[PET-MAD, by classical dynamics at 300 K] NaCl-type LaTe, temperature: 1600: linear thermal expansion at 300 K in dynamics under a universal potential = 15.6 10⁻⁶/K
[r2SCAN meta-GGA] Na3SbS4 in R3c: volume = 23.8 Å³/atom; vs experimental value: Na3SbS4 (P-421c): volume 23.39 Å³/atom (diffraction)
[r2SCAN meta-GGA] MoSiO4 in C2/m: bulk modulus = 204 GPa
[r2SCAN+rVV10] Cr2Li7O2F9 in C2/m: net magnetic moment = 0.00 μB/atom
[HSE06 hybrid DFT] titanium chromium hydride (TiCrH4) in I41/amd: calculated band gap = 0.00 eV
[DFT (PBE)] Cr-Co-Pt compound CrCoPt2 in P4/mmm: net magnetic moment = 0.00 μB/atom
[r2SCAN meta-GGA] Gd4N2Se3 in C2/m: volume = 23.6 Å³/atom
[HSE06 hybrid DFT] CsSi2BO6 in Pm: calculated band gap = 6.34 eV
[r2SCAN+rVV10] lead iridium selenide (PbIr2Se4) in C2/m: volume = 24.0 Å³/atom
[r2SCAN meta-GGA] cobalt manganese sulfide (CoMnS2) in R-3m: volume = 16.0 Å³/atom
[r2SCAN meta-GGA] NiNa5O3Se in Pmc21: largest atomic moment = 1.75 μB, magnetisation = 0.00 T, lead of parallel spins over the best other order = -108 meV per magnetic atom
[r2SCAN meta-GGA] Tb-Os-Pt compound Tb7OsPt in Cc: volume = 28.1 Å³/atom
[r2SCAN meta-GGA] thorium silicide (ThSi) in Pnma: formation energy = -0.72 eV/atom; vs experimental value: formation enthalpy -126 kJ/mol (298 K)
[r2SCAN+U+rVV10 fit to orders] CdCl2-type CoCl2 in R-3m: magnon bandwidth by the fit to orders = 10 meV, Curie-Weiss temperature by the fit to orders = 28 K, magnon speed by the fit to orders = 0.5 km/s; vs experimental value: Curie-Weiss temperature 38.1 K (CdCl2 type, magnetic susceptibility)
[r2SCAN meta-GGA] OsScLaKO6 in P1: largest atomic moment = 1.29 μB, magnetisation = 0.00 T, lead of parallel spins over the best other order = -71 meV per magnetic atom
[HSEsol] potassium zinc phosphide (KZn4P3) in R-3m: calculated least direct gap = 1.32 eV, density = 4.17 g/cm³, energy above competing phases = -3 meV/atom
[HSE06+D3] ZrSiTe in P4/nmm: formation energy = -1.03 eV/atom
[r2SCAN meta-GGA] Al2CO in Pna21: bulk modulus = 165 GPa
[HSE06 hybrid DFT] Sr2AlNbO6 in Fm-3m: calculated band gap = 4.61 eV
[PBEsol against the same mixture] La2Rh3Ge5 in Ibam, compare: mixture: energy in PBEsol above the mixture of its competing phases = -13 meV per atom
[r2SCAN meta-GGA] Mo-Ni compound MoNi in P21/m, treated as non-magnetic: bulk modulus = 258 GPa
[r2SCAN+rVV10] VOF in P213: largest atomic moment = 1.59 μB, magnetisation = 0.79 T, lead of parallel spins over the best other order = 84 meV per magnetic atom
[r2SCAN+U] MnS2O7 in C2: formation energy = -1.64 eV/atom
[r2SCAN meta-GGA] La-Cu-Pb compound La3Cu4Pb4 in Immm: formation energy = -0.44 eV/atom